Compound & Space group & Case & Method & Remark & Result & expt. \\
\hline
trigonal sodium strontium selenide Na$_2$SrSe$_2$ & No. 164 & - & WC & - & effective mass of electrons 0.21 m_e & - \\
Ti2CN & C2/m & +3% uniaxial strain along [100], other dimensions held & r²SCAN & - & calculated energy gap 0.0 eV & - \\
tetragonal calcium cobalt germanide CaCoGe & No. 129 & - & r²SCAN & - & volume 19 A^3/atom & - \\
BCaCuNi3 & No. 191 & - & GGA-PBEsol & - & lattice parameter a 5.035 angstrom; c-axis length 6.743 angstrom; crystallographic density D$_x$ 6.516 g/cc; average nearest-neighbor distance 2.223 angstrom & - \\
Ac2CrAlO6 & P4/mmm & - & M05-2X & not the ground state & maximum site-projected spin moment 2.823 Bohr magnetons & - \\
orthorhombic molybdenum(VI) oxide (MoO$_3$) & No. 63 & - & evGW@r²SCAN & - & calculated smallest direct gap 1.894 eV & MoO3 (orthorhombic alpha-MoO3, Pnma): smallest direct gap 3.2 eV (nanostructure, diffuse reflectance spectroscopy) \\
orthorhombic TaRhCu$_2$Ni$_2$ intermetallic & No. 44 & - & GGA-PBEsol & - & θ$_D$ from elastic constants 433.7 K & - \\
rhombohedral zinc indium selenide (ZnIn$_2$Se$_4$) & No. 160 & biaxial ε$_∥$ = +2%, (0001) plane & r²SCAN+D3(BJ) & - & volume 27 A^3/atom & unstrained ZnIn2Se4 (I-4): volume 26.60 Å³/atom (diffraction) \\